Hf<sub>3</sub>Ga<sub>2</sub> (No. 127) by r2SCAN -> volume 19.1 Å³ per atom
Se (C2/c), +1% biaxial strain in the (001) plane by r2SCAN+D3(BJ) -> volume 29.8 Å³ per atom [experiment: unstrained Se (P21/c): volume 28.47 Å³/atom (173 K, diffraction)]
Sr<sub>3</sub>Mg<sub>3</sub>In<sub>2</sub>Ga (No. 189), in the Ca<sub>3</sub>Mg<sub>3</sub>In<sub>2</sub>Ga lattice by r2SCAN (remark: doubtful) -> density of states within about 0.2 eV of the Fermi energy 0.558 states/eV per atom
VZr4S6Se4 (P3m1) by HSE06 (remark: doubtful: it includes the strain energy of another functional's geometry) -> ΔE<sub>f</sub> -1.49 eV atom⁻¹